Computed values

formula; space group; case; method; remark; result; experiment
Sr3Ti2SnO9; P-3m1; -; rigid-ion Morse (force field); -; bulk modulus 164 GPa; -
Nb2SnS3Se3; P3m1; -; rVV10; -; formation energy -0.72 eV per atom; -
Fr2AsCl5; I4mm; (001) plane strained biaxially by -0.75%; r2SCAN meta-GGA; -; static dielectric constant 6.7; -
TiNb2GaC3; R3m; -; OFR2; -; density of states within about 0.2 eV of the Fermi level 0.652 states/eV per atom; -
Be5Cu; F-43m; -; r2SCAN meta-GGA; -; formation energy -0.07 eV per atom; -
Ti3Ru; Fm-3m; -; DFT (PBEsol); -; bulk modulus 167 GPa; -
SiGeBi2Se6; P31m; -; optB88-vdW; -; calculated band gap 0.51 eV; -
PbWO3; Pm-3m; -; vdW-DF3-opt1; -; volume 12.8 Å³ per atom; -
rhombohedral Sb2Te3; R-3m; +1.2% shear strain between [1-100] and [11-20]; HSE06+D3(BJ); -; "energy relative to the unstrained cell 0.693 meV/atom; shear stress 0.592 GPa"; -
rocksaline MgMoN2; -; (11-20) plane strained biaxially by +2.4%; PBEsol+SOC; -; calculated smallest direct gap 1.502 eV; -
CaMg2Sb2; P-3m1; -; PET-OMAD-S (machine-learned potential); -; volume 27.7 Å³ per atom; volume = 28.51 Å³/atom (diffraction)
Cs4H4S2TeSe; Cm; -; r2SCAN meta-GGA; -; formation energy -0.84 eV per atom; -
Ga3AsSb2; Imm2; -; CAM-B3LYP; -; calculated smallest direct gap 2.860 eV; -
rhombohedral BaTiO3; R3m; -; DFT-LDA; -; volume 12.3 Å³ per atom; volume = 12.84 Å³/atom (diffraction)
Mg4PdAl; I422; -; PET-OMat-S (machine-learned potential); -; lowest optical phonon at the zone centre (negative if imaginary) 112.7 cm⁻¹; -
Na2AgSb; Cmcm; -; DFT-LDA; -; calculated smallest direct gap 0.579 eV; -
Hf4C2SiSn; P-6m2; -; HSE06 hybrid DFT; -; calculated band gap 0.00 eV; -
Sc2ZnAl3; R-3m; +0.75% biaxial strain in the (0001) plane; PET-OMat-S (machine-learned potential); -; volume 18.0 Å³ per atom; -
La5YAu4In2; I4mm; -; HSEsol; doubtful: the average over energy may be far from the value at the Fermi level itself, and can even change the other way; density of states within about 0.4 eV of the Fermi level 0.645 states/eV per atom; -
Sc2Se; P63mc; -; r2SCAN meta-GGA; without LO-TO splitting; highest zone-center phonon frequency 237 cm⁻¹; -
ZrOHI; R-3m; under 8 GPa; HSE06+D3(BJ); without LO-TO splitting; highest zone-center phonon frequency 1429 cm⁻¹; -
MgAg2SnS4; I-4; -; BEEF-vdW; -; formation energy -0.62 eV per atom; -
SnSi3O8; Cmmm; -; evGW0@r2SCAN; -; calculated smallest direct gap 6.425 eV; -
BaO; P63/mmc; under 2 GPa; DFT (PBEsol); doubtful: two programs disagree under PBEsol; "mean lattice thermal conductivity at 300 K 6.390 W/(m K); lattice thermal conductivity across the c axis at 300 K 5.385 W/(m K); lattice thermal conductivity along the c axis at 300 K 8.401 W/(m K); mean lattice thermal conductivity at 300 K with a single isotope of each element 6.406 W/(m K)"; BaO (Fm-3m) at ambient pressure: thermal conductivity = 2.3 W/(m K) (300 K), thermal conductivity = 3 W/(m K) (300 K, experimental value quoted from Landolt-Börnstein)
Cs2KMoBrF5; I4mm; (001) plane strained biaxially by -3%; PBEsol+SOC; -; net magnetic moment 0.30 μB per atom; -
In3Ga2P3As2; Imm2; (001) plane strained biaxially by +1%; r2SCAN+D4; -; volume 24.5 Å³ per atom; -
CaY2AlO; P4/mmm; -; SCAN+rVV10; -; formation energy -1.52 eV per atom; -
ZnCdSn3O8; Cm; -; HSE06 hybrid DFT; -; mean electron effective mass 0.27 electron masses; -
Y2ScCu; P4mm; -; r2SCAN meta-GGA; -; "resistivity times mean free path, ρλ (in the basal plane) 10.00 10⁻¹⁶ Ω m²; resistivity times mean free path, ρλ (along c) 25.86 10⁻¹⁶ Ω m²"; -
CrB-type YSi; Cmcm; -; DFT-LDA; -; volume 20.6 Å³ per atom; -
TaNb3CN; Cm; -; DFT (PBEsol); -; volume 13.6 Å³ per atom; -
InAlP2; Pmmn; -; DFT-LDA; -; density of states within about 0.2 eV of the Fermi level 0.466 states/eV per atom; -